Computed values

compound; symmetry; case; experiment; theory; enthalpy of formation [eV/atom]
Al2BiP; I-42d, no. 122; -; -; r²SCAN+rVV10; -0.3
MgMnCo4; F-43m, no. 216; -; -; r²SCAN; 0.0
SrScGe; I4/mmm, no. 139; non-spin-polarized; -; r²SCAN; -0.7
SrPd2Zn3; P6/mmm, no. 191; -; -; r²SCAN; -0.6
SrV3O7; Pmmn, no. 59; -; -; r²SCANh; -2.9
Fe5Ga3Ge2; P4/mmm, no. 123; non-spin-polarized; -; r²SCAN; 0.2
ScTi5N6; C2/m, no. 12; -; -; r²SCAN; -2.0
Ruddlesden–Popper Sr3V2O7; -; -; -; r²SCAN; -3.0
body-centered orthorhombic BeH2; -; -; BeH2 (phase not stated): formation enthalpy -4.6 kcal/mol (298.15 K); r²SCAN+rVV10; -0.1
Sc2VO5; P1, no. 1; -; -; HSE; -3.3
Co9Si4B2; I-42m; -; -; r²SCAN; -0.3
LaPS3; Pna21, no. 33; -; -; r²SCAN; -1.3
cotunnite-type SrH2; Pnma; -; formation enthalpy -176.7 kJ/mol (orthorhombic, 298 K); r²SCAN+rVV10; -0.7
Ba3V2O7; I4/mmm; -; -; r²SCAN; -3.0
L21 Ni2TiIn; -; -; formation enthalpy -0.2954 eV/atom (298 K, direct reaction calorimetry); r²SCAN; -0.4
KScO2; R-3m, no. 166; -; -; r²SCAN; -3.0
Mn3Pd12Cd; P4/mmm, no. 123; -; -; r²SCAN; -0.3
YSb3Te6; P21/m; -; -; r²SCAN+rVV10; -0.5
Li2AgAsS4; I-42m, no. 121; -; -; r²SCAN; -0.7
ordered Ga0.75Al0.25Sb; P-43m, no. 215; -; -; r²SCAN+rVV10; -0.2
Sc4FeAl3; Im-3m, no. 229; -; -; r²SCAN; -0.3
CaCo3Si2; Imma; -; -; r²SCAN; -0.4
Ca3(AsO4)2; R-3m; -; Ca3(AsO4)2 (R3c): formation enthalpy -796 kcal/mol (298 K); r²SCAN+rVV10; -2.5
AlGeS; R-3m, no. 166; -; -; r²SCAN; -0.7
CaPd5Ga2; I4/mmm, no. 139; non-spin-polarized; -; r²SCAN; -0.7
Sr5Cu2O8; I4/mmm, no. 139; -; -; r²SCAN; -2.3
Ba2PtB10; Pbam; -; -; r²SCAN; -0.4
Mg2VO4; I41/amd, no. 141; -; -; r²SCAN+U; -2.8
HfNb2C2; C2/c, no. 15; -; -; r²SCAN; -0.7
SrMnN2; Pbca, no. 61; -; -; r²SCAN; -0.7
Ba3Al2Ge2; Immm, no. 71; -; -; r²SCAN; -0.6
LaPtSi; I41md; -; -; r²SCAN; -1.2